Crystal; Symmetry; Case; experimental value; Method; Remark; Result
orthorhombic GaInO3; Cmc21; +1.5% uniaxial strain parallel to [100]; -; HSE06+D3(BJ); -; softest optical mode frequency at q = 0 (negative if unstable) 76.92 cm⁻¹
rhombohedral B2NP; R3m; ε_biax = +4.5% in the (10-10) plane, all other strains zero; -; HSE06; -; "computed smallest direct gap 1.596 eV; strain energy 61.90 meV atom⁻¹; average in-plane stress (tensile positive) 23.11 GPa"
cubic InAuScLi; F-43m; -; -; PET-MAD-S 1.6 (machine-learned potential); -; "Hill-averaged shear modulus GH 39.06 GPa; aggregate Young's modulus Y (VRH) 101.4 GPa; elastic constant C11 106.3 GPa; elastic constant C12 72.36 GPa; elastic constant C44 67.59 GPa; polycrystalline Poisson's ratio ν (Hill average) 0.298"
monoclinic Sr4Sb3AsH4; Cm; -; -; r2SCAN; -; electron effective mass m* 0.41 mₑ
rhombohedral AlV2C; R3m; -; AlV2C (P63/mmc): formation enthalpy -188.3 kJ/mol (298 K, from measured equilibrium temperature); vdW-DF3-opt2; doubtful: it includes the strain energy of another functional's geometry; ΔHf -0.6 eV atom⁻¹
SnPbAuI7; P1; -; -; r2SCAN; -; atomic volume 41 Å³ per atom
tetragonal Pd4Li4Ge; I4/mmm; -; -; PET-OMat-S (machine-learned potential); -; softest optical mode frequency at q = 0 (negative if unstable) 84.76 cm⁻¹
orthorhombic ordered Sr0.5Ca0.5PtGe3; Amm2; -; -; HSE06; -; ΔHf -0.6 eV atom⁻¹